With MACE-MPA-0 (machine-learned potential), we obtain for Ca6N2SiSn [Fm-3m] an atomic volume of 24 Å³ per atom.

Calculations on Ti2CoCu [P4/mmm] with PBEsol yield an atomic volume of 13 Å³ per atom.

Calculations on GeO8Sn3 [C2/m] (+4.5% isotropic strain within the (010) plane) with PBEsol yield an atomic volume of 12 Å³ per atom.

With PBEsol, we obtain for CInNb2 MAX phase [P6_3/mmc] an atomic volume of 15 Å³ per atom.

Calculations on zinc-blende cobalt mononitride (-3.6% uniaxial deformation along [111]) with PBE yield an atomic volume of 9 Å³ per atom.

With revPBE, we obtain for AgAuLa2Sb4 [P-4m2] an atomic volume of 28 Å³ per atom.

Calculations on β-AlCo with optB88-vdW yield an atomic volume of 12 Å³ per atom.

With LDA, we obtain for indium monotelluride (InTe) [I4/mcm] (+3% isotropic strain within the (001) plane) an atomic volume of 31 Å³ per atom. In the lab, unstrained InTe (Fm-3m) shows a volume of 29.22 Å³/atom (diffraction).